First-principles data

compound, symmetry, theory, mean atomic volume [Å^3/atom], experiment
La2Sn2O7, Fd-3m, r2SCAN, 14.0, -
Cr1 O24 Sr7 Ta4 V4, "P2/c, monoclinic", r²SCAN+U, 12.2, -
Al1 In1 Se2, "I4/mcm, tetragonal", r²SCAN+rVV10, 25.1, -
MgHfZrCN2, P3m1, r2SCAN, 11.9, -
As2 Mg2 Sr1, "P-3m1, trigonal", r²SCAN+rVV10, 24.8, -
Y3Ni2, C2/m, r2SCAN, 22.7, Y3Ni2 (P41212): volume 23.09 Å³/atom (diffraction)
Br8 Li2 Sn3, "P-1, triclinic", HSEsol, 30.2, -
Fe5 Te4, "I4/m, tetragonal", r2SCAN, 20.2, -